Computed values

formula  space group  case  functional  remark  result  expt.
ZrTiCSe  P-6m2  -  WC  -  DOS near E_F (about ±0.2 eV) 0.256 states/eV per atom  -
MoIrGe  F-43m  -  PBEsol  -  DOS near E_F (about ±0.2 eV) 0.776 states/eV per atom; average Fermi velocity 3.621 10⁵ m/s; G_VRH 61.70 GPa; VRH Young's modulus 169.3 GPa; c11 280.2 GPa; c12 191.0 GPa  -
GaTaO4  Cmmm  -  r2SCAN  -  hole conductivity effective mass (directional harmonic mean) 1.745 mₑ  -
PdAu3  I4/mmm  -  r2SCAN  -  formation enthalpy -0.1 eV/atom  PdAu3 (alloy, Fm-3m): formation enthalpy = -32 kJ/mol (298 K, direct reaction calorimetry)
Li2SnGeSe2S2  Fmm2  -  r2SCAN+SOC  -  atomic volume 23 Å³ per atom  -
Ba4SrN2S2  C2/m  -  r2SCAN  -  mean interatomic distance between barium and its 3 nearest neighbouring atoms 2.855 Å  -
Sc4PdNi2Cu  R-3m  strained +1.5% in shear between [0001] and [1-100]  HSE12s  -  DOS near E_F (about ±0.2 eV) 0.506 states/eV per atom; strain energy per atom 0.526 meV per atom; τ_shear 0.679 GPa  -
NbSe2IBr  P-1  -  rVV10  -  bulk modulus K 27 GPa  -
VAs2  P6422  -  PBEsol  -  DOS near E_F (about ±0.2 eV) 0.715 states/eV per atom  -
GaAl4As3Bi2  R3m  -  PET-OMAD-S (machine-learned potential)  -  atomic volume 26 Å³ per atom  -
ZrVAl2  I4/mmm  keeping the TiVAl2 lattice  WC  -  DOS near E_F (about ±0.2 eV) 0.599 states/eV per atom; average Fermi velocity 3.949 10⁵ m/s  -
Ba2SSe  R-3m  -2.4% axial strain along [0001] at fixed cross-section  HSE06  -  computed band-gap energy 2.9 eV  -
Mg4NiZn3  P4/mmm  -  r2SCAN+rVV10  -  DOS near E_F (about ±0.2 eV) 0.333 states/eV per atom  -
SiSn  P63mc  -  GFN1-xTB (tight binding)  -  atomic volume 28 Å³ per atom  -
Al3P2As  Pmn21  -  LDA  -  longitudinal sound velocity v_l (polycrystalline) 7.091 km/s; transverse elastic wave velocity in the polycrystal 3.952 km/s; Debye temperature (elastic) 476.3 K  -
Al8P4As3Sb  P3m1  -  r2SCAN  -  atomic volume 22 Å³ per atom  -
Zr2Co  I4/mcm  -  EAM (force field)  doubtful: it relaxed to a cell whose proportions differ from the given one's by over 8%; without LO-TO splitting  maximum zone-center phonon frequency (no LO-TO splitting) 267 cm^-1  -
Al5P2AsBi2  C2  -  optPBE-vdW  -  hole conductivity effective mass (directional harmonic mean) 0.201 mₑ  -
Co2Sn2Ge  P-3m1  keeping the Co2Al2Ge lattice  r2SCAN  -  DOS near E_F (about ±0.2 eV) 0.322 states/eV per atom  -
BiScO2S  P4mm  -  PBEsol  -  lowest zone-center optical phonon frequency (negative if imaginary) 65.78 cm^-1; average ε_∞ 7.362; n_∞ (orientational average) 2.713; optical anisotropy Δn (n_e − n_o) -0.400  -
Ag2PbBr4  C2/m  -  PBEsol  -  minimum first-shell coordination distance d_min of Pb 3.013 Å; longest Pb–neighbour distance in the first coordination sphere 3.021 Å  -
RbAgTe  P-6m2  -  PBEsol  without LO-TO splitting  maximum zone-center phonon frequency (no LO-TO splitting) 144 cm^-1  -
SrAuBi  P63/mmc  -  SCAN  -  formation enthalpy -0.9 eV/atom  -
KNa2TlBr3Cl  Pm  -  PET-OMat-S+D3(BJ) (machine-learned potential)  -  atomic volume 30 Å³ per atom  -
Hf2Mo2C3N  Pmmm  -  r2SCAN+SOC  doubtful: it includes the strain energy of another functional's geometry  formation enthalpy -0.7 eV/atom  -
CsNaLi2Te2  P4mm  -  PET-OMat-S (machine-learned potential)  -  lowest zone-center optical phonon frequency (negative if imaginary) 49.50 cm^-1  -
Hf3TiZn4  Im-3m  -  vdW-DF2  -  DOS near E_F (about ±0.4 eV) 0.554 states/eV per atom  -
LiTiIrSn  F-43m  on the lattice of LiHfIrSn  AM05  -  static dielectric constant ε_0 37  -
LaCuAl2Ga  I4mm  under biaxial strain of -1.5% in the (001) plane  HSE06  -  atomic volume 19 Å³ per atom  -
TbAgTe2  P-421m  -  PBEsol  -  lattice parameter a 6.962 Å; lattice parameter c 9.407 Å; D_calc 7.605 g/cm³; mean NN distance 2.889 Å  -
Mg2Hg4Se5S  Cm  under biaxial strain of +0.75% in the (100) plane  r2SCAN+D4  -  strain energy per atom 0.664 meV per atom; avg. in-plane stress (+ = tension) 0.514 GPa  -
MgTe  R-3m  -1% uniaxial deformation along [11-20]  HSE06+D3(BJ)  -  computed smallest valence-to-conduction band gap at the same k-point 3.002 eV  unstrained MgTe (F-43m): band gap = 3.6 eV